{"formula": "TiAsS", "sg": "Immm, #71", "xc": "r²SCAN", "mean Bader charge on titanium atoms [e]": 1.65, "mean Bader charge on arsenic atoms [e]": -0.65, "mean Bader charge on sulfur atoms [e]": -1.00}
{"formula": "RbReF8", "sg": "P4/nmm", "xc": "r²SCAN", "number of electrons in occupied 4p states per Rb atom": 6.0, "DOS-weighted average of E − E_VBM over occupied Rb 4p states [eV]": -6.39, "number of electrons in occupied 5d states per Re atom": 3.4, "DOS-weighted average of E − E_VBM over occupied Re 5d states [eV]": -5.35, "number of electrons in occupied 2p states per F atom": 5.4, "DOS-weighted average of E − E_VBM over occupied F 2p states [eV]": -2.17}
{"formula": "MoCdTl2F6", "sg": "Fm-3m, #225", "xc": "r2SCAN+U", "mean Bader charge on thallium atoms [e]": 0.77, "mean Bader charge on cadmium atoms [e]": 1.24, "mean Bader charge on molybdenum atoms [e]": 2.10, "mean Bader charge on fluorine atoms [e]": -0.81}
{"formula": "CaSbF6", "sg": "R-3", "xc": "r²SCAN", "largest magnetic moment from the spin density integrated over an atomic sphere [μ_B]": 0.18}
{"formula": "RhFeSr3O6", "sg": "R-3c, #167", "xc": "r2SCAN+U", "magnetic moment per atom [μ_B/atom]": 0.5}
{"formula": "Ni2CoSr", "sg": "R-3m, #166", "xc": "r²SCAN", "electric field gradient (EFG) V_zz at strontium nuclei [×10²¹ V/m²]": -10.6, "EFG asymmetry parameter η at the Sr site": 0.00, "Sr NQCC (absolute value) [MHz]": 77.9, "highest NQR transition frequency for Sr [MHz]": 13.0, "electric field gradient (EFG) V_zz at cobalt nuclei [×10²¹ V/m²]": 4.43, "EFG asymmetry parameter η at the Co site": 0.00}
{"formula": "Nb2BAs", "sg": "P63/mmc, #194", "xc": "r²SCAN", "number of electrons in occupied 4d states per Nb atom": 4.1, "occupied Nb 4d band center relative to the Fermi level [eV]": -2.94, "number of electrons in occupied 2p states per B atom": 2.5, "occupied B 2p band center relative to the Fermi level [eV]": -2.90, "number of electrons in occupied 4s states per As atom": 1.5, "occupied As 4s band center relative to the Fermi level [eV]": -11.59}
{"formula": "ZnPtIrSc", "sg": "F-43m, #216", "xc": "r²SCAN", "ε_1 at 633 nm": -6.7, "ε_2 at 633 nm": 15}
{"formula": "Ga7Mg12La2", "sg": "P-3, #147", "xc": "r²SCAN", "electronic DOS at the Fermi energy [per eV per atom]": 0.38}
{"formula": "Hf2BC", "sg": "Cmcm", "xc": "r²SCAN", "average interband ε₂ between 800 and 2500 nm": 12}
{"formula": "C3H6N10O", "sg": "P21/c", "experiment": "volume 10.10 Å³/atom (293 K, diffraction)", "xc": "r2SCAN+rVV10", "volume per atom [Å^3/atom]": 10}
{"formula": "NpK2I4Cl2", "sg": "C2/m, #12", "xc": "r2SCAN+rVV10", "effective electron mass in the b direction [m_e]": 2.6, "m_e* (12° from c*) [m_e]": 28}
{"formula": "GaTi4MgC2", "sg": "P-6m2, #187", "xc": "r²SCAN", "E_f [eV atom⁻¹]": -0.7}
{"formula": "RhY2Si3", "sg": "Fmmm, #69", "xc": "r²SCAN", "wavelength of the dip in reflectivity [nm]": 500, "reflectivity at the dip [%]": 42}
{"formula": "MgTeO4", "sg": "Pbcn, #60", "xc": "r²SCAN", "m*_h,∥c [m_e]": 4.1, "hole effective mass along a [m_e]": 4.3, "hole effective mass along [010] [m_e]": 14}
{"formula": "ZnMg2Ca2", "sg": "R-3m, #166", "xc": "r²SCAN", "Drude plasma frequency [eV]": 4.93, "RMS Fermi velocity [×10⁵ m/s]": 6.31, "λ × ρ_0 [×10⁻¹⁶ Ω m²]": 14.0, "min. plasma freq. [eV]": 4.13, "largest intraband plasma frequency [eV]": 6.24, "resistivity scaling figure of merit ρλ for the best axis [×10⁻¹⁶ Ω m²]": 8.72}